First-principles data

Compound	Symmetry	Method	Cell volume per atom [Å^3/atom]	experiment
Yb$_{2}$RuB$_{6}$	Pbam	DFT (r2SCAN)	10.3	-
Mn$_{4}$Al$_{3}$	C2/m	DFT (r2SCAN)	14.4	-
Cu$_{5}$Al$_{2}$Si	I4/mmm	DFT (r2SCAN)	12.4	-
YBi$_{2}$F$_{11}$	Ibam	DFT (r2SCAN)	16.0	-
U$_{2}$PS	R-3m	DFT (r2SCAN)	22.5	-
Ag$_{4}$Se$_{2}$F	Cmcm	DFT (r2SCAN)	19.1	-
C1b MnAuSn	-	DFT (r2SCAN)	21.3	-
Ni2In-type SrH$_{2}$	-	DFT (r2SCAN)	13.9	SrH2 (Pnma): volume 14.93 Å³/atom (293 K, diffraction)
Ag$_{3}$Au$_{6}$In	P2$_{1}$/m	DFT (r2SCAN)	17.9	-
Pd$_{12}$GaSn$_{3}$	P4/mmm	DFT (r2SCAN)	15.7	-
La$_{3}$CrIn$_{3}$Ge$_{2}$	P-62m	DFT (r2SCAN)	25.3	-
Ga2S3	C2/m	r2SCAN+rVV10	22.5	Ga2S3 (Cc): volume 21.34 Å³/atom (294 K, diffraction)
RbCeHgSe$_{3}$	Cmcm	r2SCAN+rVV10	30.8	-
Ti$_{5}$Co$_{6}$Cu	Immm	DFT (r2SCAN)	12.8	-
La2Pd4AuAs3	P-4m2	DFT (r2SCAN)	20.0	-
Nb$_{3}$Mo$_{2}$Fe	Cmmm	DFT (r2SCAN)	16.1	-
Cu$_{3}$Ti$_{3}$S$_{8}$	R-3m	DFT (r2SCAN)	17.7	-
Cs$_{2}$MgBr$_{4}$	I4/mmm	r2SCAN+rVV10	35.9	-
Eu$_{2}$ZnVO$_{2}$Se$_{2}$	P3m1	DFT (r2SCAN)	20.0	-
Fe$_{8}$O$_{9}$	P-1	r2SCAN+U	10.5	-
Mg$_{2}$ZnGa$_{3}$	Fmmm	DFT (r2SCAN)	17.9	-
CaRhZnSi$_{2}$	I-4m2	DFT (r2SCAN)	16.9	-
Co$_{3}$IrSi$_{2}$	Pmc2$_{1}$	DFT (r2SCAN)	11.4	-
In2Se	P-3m1	r2SCAN+rVV10	26.7	-